formula & space group & system & lab value & method & remark & result \\
\hline
CsSbTeO$_6$ & P312, no. 149 & - & - & r²SCAN & without LO-TO splitting & highest optical phonon frequency at Γ 680 1/cm \\
thortveitite-type Sc$_2$Ge$_2$O$_7$ & - & (100) biaxial strain, ε = +1.5% & - & r²SCAN & without LO-TO splitting & highest optical phonon frequency at Γ 1023 1/cm \\
Nb2Ni & I4/mcm & +0.8% biaxial strain in the (100) plane & - & r²SCAN & - & c 4.896 Å; theoretical density 8.625 g cm⁻³; average nearest-neighbour interatomic distance 2.569 Å; d$_{min}$(Ni–first shell) 2.448 Å; longest Ni bond length in the first coordination shell 2.646 Å; strain component in the direction normal to (100) -0.851 % \\
LaPd$_2$Si & R$\bar{3}$m, no. 166 & - & - & LDA & - & formation enthalpy -0.85 eV atom⁻¹ \\
Pt3TeS3Se2 & Cm & - & - & r2SCAN+D3(BJ) & - & formation enthalpy -0.45 eV atom⁻¹ \\
MoS$_3$ & Imma, no. 74 & (001) biaxial strain, ε = -1% & - & CHGNet 0.3.0 (machine-learned potential) & - & lowest ω$_{opt}$(Γ) (< 0 if imaginary) -200.4 1/cm \\
TaZr$_2$ & P6/mmm, no. 191 & - & - & SevenNet-0 (machine-learned potential) & - & elastic stiffness c44 7.29 GPa; Poisson's ratio from the Hill-averaged bulk and shear moduli 0.434; longitudinal sound velocity v$_l$ (polycrystalline) 3.714 km/s; aggregate shear-wave velocity V$_S$ 1.267 km/s; Debye temperature from elastic constants 155.5 K \\
YTi3 & P63/mmc & - & - & AM05 & - & average volume per atom 20.0 A^3/atom \\
ordered Na$_{0.75}$Li$_{0.25}$CuS & C2/m, no. 12 & - & - & PBEsol & - & average electron effective mass 0.11 m₀ \\
ordered Cd$_{0.25}$Hg$_{0.25}$Zn$_{0.5}$Se & Cm, no. 8 & uniaxial strain ε = +2% along [100] & - & Stillinger-Weber (force field) & - & average volume per atom 25.4 A^3/atom \\
cubic AlN & F$\bar{4}$3m, no. 216 & uniaxial strain ε = +3% along [001] & AlN (F-43m): smallest direct gap = 5.93 eV (film, spectroscopic ellipsometry) & HSE06 & - & theoretical smallest direct gap 5.413 eV \\
PbGe$_4$Si & P3m1, no. 156 & - & - & PBEsol & - & electronic DOS in a window of about ±0.2 eV centered on the Fermi energy 0.135 states/eV per atom \\
PNO & I212121 & - & - & HSE06 & - & average volume per atom 12.7 A^3/atom \\
VGeAs & I4mm, no. 107 & - & - & N12 & - & electronic DOS in a window of about ±0.2 eV centered on the Fermi energy 0.523 states/eV per atom; mean carrier speed at the Fermi energy 3.180 10⁵ m/s \\
MnCo$_5$ & P$\bar{6}$2m, no. 189 & - & - & PBEsol+SOC & doubtful & electronic DOS in a window of about ±0.2 eV centered on the Fermi energy 1.211 states/eV per atom; largest local spin magnetic moment μ$_{spin}$ 2.017 Bohr magnetons; highest atom-resolved orbital moment m$_L$ in absolute value 0.049 Bohr magnetons \\
HfNbSi$_2$CGe$_3$ & Cm, no. 8 & - & - & MACE-MPA-0 (machine-learned potential) & - & compression modulus 76 GPa \\
Pb2HfTiO6 & Imm2 & - & - & r²SCAN & without LO-TO splitting & highest optical phonon frequency at Γ 797 1/cm \\
Mg$_2$SiO$_4$ & P$\bar{3}$m1, no. 164 & (0001) biaxial strain, ε = +0.5% & unstrained Mg2SiO4 (forsterite, Pnma): band gap = 8.4 eV (single crystal) & DSH & - & theoretical band gap E$_g$ 8.77 eV \\
MgAgF$_4$ & I4/mcm, no. 140 & - & - & HSE06 & - & average volume per atom 11.8 A^3/atom \\
Pb$_3$Hf$_2$O$_7$ & I4/mmm, no. 139 & - & - & WC & - & average volume per atom 14.8 A^3/atom \\
In$_4$Sb$_3$Bi & P$\bar{4}$3m, no. 215 & (001) biaxial strain, ε$_∥$ = +4.5%, ε$_⊥$ = 0 & - & MACE-MPA-0 (machine-learned potential) & - & lowest ω$_{opt}$(Γ) (< 0 if imaginary) 41.45 1/cm \\
ordered In$_{0.5}$Al$_{0.5}$N & P3m1, no. 156 & uniaxial strain ε = -1.6% along [1$\bar{1}$00] & - & PBEsol & - & average volume per atom 12.8 A^3/atom \\
Ag2Au3Zn & P4/mmm & - & - & LDA & - & theoretical band gap E$_g$ 0.00 eV \\
LiK$_2$BiBr$_6$ & R3, no. 146 & - & - & r²SCAN & - & total (electronic + ionic) dielectric constant 18.0 \\